{"compound": "ordered Mg0.6Zn0.4O", "system": "(100)-cut slab, thickness ≈ 13 Å, indexed as {211} in the underlying cubic cell, Cd substituted for the outermost Zn", "method": "PBEsol", "calculated band gap [eV]": 0.00}
{"compound": "spinel zinc gallate", "space_group": "Fd-3m", "method": "HSE06@PBE", "calculated band gap [eV]": 4.30}
{"compound": "(1 1 0) IrSbS surface", "space_group": "Pmn2_1", "system": "12.1 Å thick film", "method": "PBE0@PBE", "calculated band gap [eV]": 1.38}
{"compound": "(1 0 0) VW3Ge2Si6 surface", "space_group": "C2/m", "system": "3.9 Å thick film", "method": "PBEsol", "calculated band gap [eV]": 0.00}
{"compound": "(11-20) CuInSTe surface", "space_group": "R3m", "system": "8.4 Å thick film", "method": "rSCAN", "calculated band gap [eV]": 0.36}
{"compound": "(11-20) Zn2PI surface", "space_group": "P3m1", "system": "4.0 Å thick film", "method": "PBE0@PBE", "calculated band gap [eV]": 4.44}
{"compound": "(0 0 1) bismuth selenochloride surface", "space_group": "Pnma", "system": "11.7 Å thick film", "method": "LDA", "calculated band gap [eV]": 1.53}
{"compound": "ordered In0.5Ga0.5N", "space_group": "Pmc2_1", "method": "GLLB-SC", "calculated band gap [eV]": 1.49, "expt.": "In0.5Ga0.5N (alloy, wurtzite, P63mc): band gap = 1.75 eV (film, 295 K, optical absorption)"}
{"compound": "(1 1 0) ordered NaBr0.5Cl0.5 surface", "space_group": "P4/mmm", "system": "14.4 Å thick film", "method": "PBEsol", "calculated band gap [eV]": 4.58}
{"compound": "antimony", "system": "(11-20)-cut slab, ~11 Å thick, outermost Sb replaced by Bi", "method": "PBE", "calculated band gap [eV]": 0.00}
{"compound": "(1 1 0) bcc indium surface", "system": "10.5 Å thick film", "method": "LDA", "calculated band gap [eV]": 0.00, "expt.": "bulk In (I4/mmm): band gap = 0 eV (a metal, no gap)"}
{"compound": "(1 1 0) fcc iron surface", "system": "9.9 Å thick film", "method": "PBE", "calculated band gap [eV]": 0.00, "expt.": "bulk Fe (gamma, Fm-3m): band gap = 0 eV (metallic, no gap)"}
{"compound": "Sc3In2N5", "space_group": "C2/m", "system": "(110) surface, 9.1 Å film", "method": "WC", "calculated band gap [eV]": 0.75}
{"compound": "PbSi4C4Sn", "space_group": "R3m", "system": "nanosheet, 2-layer", "method": "PBE", "calculated band gap [eV]": 0.00}
{"compound": "molybdenum sulfide selenide", "space_group": "P-3m1", "system": "nanosheet, 2-layer", "method": "HSE06@PBE", "calculated band gap [eV]": 1.71, "expt.": "MoSeS (P3m1): band gap = 1.96 eV (film, 1 layer, 13 K, scanning tunnelling spectroscopy)"}
{"compound": "Na2ZnGeO4", "space_group": "C222_1", "method": "SCAN", "calculated band gap [eV]": 3.13}